When CuGaI₄ in I4̄, No. 82 is calculated with PET-OMat-S+D3(BJ) (machine-learned potential), the direction-averaged lattice contribution to the thermal conductivity at 300 K is 0.797 W/(m·K), the lattice thermal conductivity perpendicular to the c axis at 300 K is 0.677 W/(m·K), the c-axis κ_lat at 300 K is 1.038 W/(m·K) and the mean κ_lat of the monoisotopic crystal at T = 300 K is 0.799 W/(m·K).

We ran DFT-PBEsol on Ti₆NbV₂Zn₃ in Cmmm, No. 65 and found that its E_f is -0.09 eV per atom.

We ran HSEsol on YPtAl in P6̄2m, No. 189 (remark: without LO-TO splitting) and found that its highest-frequency Γ mode without LO–TO splitting is 327 cm⁻¹.

When Zn₂InPN₄ in I4̄, No. 82 (constrained to the Zn₂GaPN₄ lattice) is calculated with hybrid DFT (HSE06), the calculated minimum direct band gap is 3.789 eV.

When Ta₅NbN₆ in P6̄2m, No. 189 is calculated with PET-OMat-S (machine-learned potential), the compression modulus is 346 GPa.

When AgRhO₂ in P6₃/mmc, No. 194 (constrained to the AuRhO₂ lattice) is calculated with TASK, the calculated minimum direct band gap is 1.312 eV.

When Mg₂CuAlSe₄ in I4̄2m, No. 121 ((100) plane strained biaxially by +1.5%) is calculated with SOGGA (remark: without LO-TO splitting), the highest-frequency Γ mode without LO–TO splitting is 344 cm⁻¹.

When YAlO₂S in P4mm, No. 99 is calculated with MACE-MPA-0 (machine-learned potential), the C44 is 49.48 GPa, the ν_H is 0.261, the isotropic aggregate V_P is 7.364 km/s, the transverse acoustic velocity v_T in polycrystalline form is 4.186 km/s and the Debye temperature Θ_D from the average sound velocity is 565.0 K.

When TiSnS₂Se₂ in Pm, No. 6 is calculated with r2SCAN+D3(BJ) (remark: without LO-TO splitting), the highest-frequency Γ mode without LO–TO splitting is 340 cm⁻¹.

When TaRhNi₄ in F4̄3m, No. 216 ((001) plane strained biaxially by -0.75%) is calculated with SCAN+rVV10, the calculated bandgap is 0.00 eV.

We ran MS0 on Ti3O in R-3c and found that its DOS within ~0.4 eV of E_F is 0.677 states/eV per atom.

We ran PET-OMat-S (machine-learned potential) on Cs₂HgTe in Fm3̄m, No. 225 and found that its E_f is -0.79 eV per atom.

We ran hybrid DFT (HSE06) on MgZnSeTe in Cc, No. 9 and found that its calculated bandgap is 2.71 eV.

When CaPtZn₂ in P4/mmm, No. 123 is calculated with DFT-PBEsol, the DOS within ~0.2 eV of E_F is 0.398 states/eV per atom, the Voigt–Reuss–Hill shear modulus is 28.31 GPa, the Young's modulus (Voigt–Reuss–Hill average) is 76.24 GPa, the C11 is 114.9 GPa, the C12 is 79.31 GPa and the C13 is 60.93 GPa.

We ran DFT (r2SCAN) on MgCd₃SeTe₃ in R3m, No. 160 (sheared by +2.4% between the [112̄0] and [0001] axes) and found that its calculated minimum direct band gap is 1.311 eV.

We ran DFT (r2SCAN) on hcp Al in P63/mmc and found that its cell parameter a is 2.824 Å, its unit cell dimension c is 4.641 Å, its volumetric mass density is 2.795 g/cm^3, its mean NN distance is 2.824 Å, its minimum first-shell distance around Al is 2.824 Å and its longest center-to-vertex distance in the Al coordination polyhedron is 2.836 Å. When Al (fcc, Fm-3m) is measured, the density is 2.702 g/cm³ (293 K).

We ran DFT (r2SCAN) on wurtzite ZnS in P6₃mc, No. 186 and found that its cell volume per atom is 19.6 Å^3/atom. When it is measured, the volume is 19.81 Å³/atom (diffraction).

We ran PET-OMAD-S (machine-learned potential) on TiTaCu₂ in Fm3̄m, No. 225 (remark: without LO-TO splitting) and found that its highest-frequency Γ mode without LO–TO splitting is 235 cm⁻¹.

When ordered Ga₀.₅Al₀.₅Sb in R3m, No. 160 (+2.4% biaxial (0001) strain at constant perpendicular cell length) is calculated with CAM-B3LYP, the calculated bandgap is 2.65 eV.

When BaTaNbO₆ in Cm, No. 8 is calculated with RS-DDH, the calculated minimum direct band gap is 6.163 eV.

When Sc₃PtGa₂Al₃ in P6̄2m, No. 189 is calculated with hybrid DFT (HSE06), the calculated bandgap is 0.00 eV.

We ran DFT-PBEsol on CrTe₂ in Pa3̄, No. 205 and found that its E_f is -0.11 eV per atom.

When BaHBrCl in Pm (+0.5% biaxial strain in the (001) plane) is calculated with DFT-PBEsol, the calculated minimum direct band gap is 5.024 eV.

We ran DFT-PBEsol on SrHOI in P63mc and found that its compression modulus is 34 GPa.

We ran optB88-vdW on ordered Ba₀.₇₅Sr₀.₂₅O in Pm3̄m, No. 221 and found that its cell volume per atom is 20.6 Å^3/atom.

We ran HSE06+D3(BJ) on TaReS₃Te in P3m1, No. 156 (remark: without LO-TO splitting) and found that its highest-frequency Γ mode without LO–TO splitting is 417 cm⁻¹.

When stannite-type Cu₂HgSnSe₄ (+1% [110] uniaxial strain) is calculated with DFT (r2SCAN), the cell volume per atom is 24.8 Å^3/atom. Experiment gives unstrained Cu2HgSnSe4 (I-42m) a volume of 24.25 Å³/atom (diffraction).

When LiAgB₂S₄ in I4̄, No. 82 is calculated with MACE-MPA-0 (machine-learned potential), the cell volume per atom is 15.5 Å^3/atom.

When Mg₄RhPd₂Au in R3̄m, No. 166 (+2% [0001] uniaxial strain) is calculated with DFT (r2SCAN) (remark: without LO-TO splitting), the highest-frequency Γ mode without LO–TO splitting is 297 cm⁻¹.

We ran vdW-DF3-opt1 on HfTiNbAu in P4mm, No. 99 and found that its DOS within ~0.2 eV of E_F is 0.997 states/eV per atom and its Fermi velocity averaged over the Fermi surface is 3.594 10⁵ m/s.

When TiPdGe in F4̄3m, No. 216 is calculated with revPBE0, the min. optical phonon freq. at Γ (imag. as negative) is 208.1 cm⁻¹.

When Sr5MgS6 in C2/m (+2.4% uniaxial strain along [010], other dimensions held) is calculated with hybrid DFT (HSE06), the calculated minimum direct band gap is 3.925 eV, the elastic strain energy is 4.259 meV atom⁻¹ and the uniaxial stress (+ tensile, − compressive) is 2.150 GPa.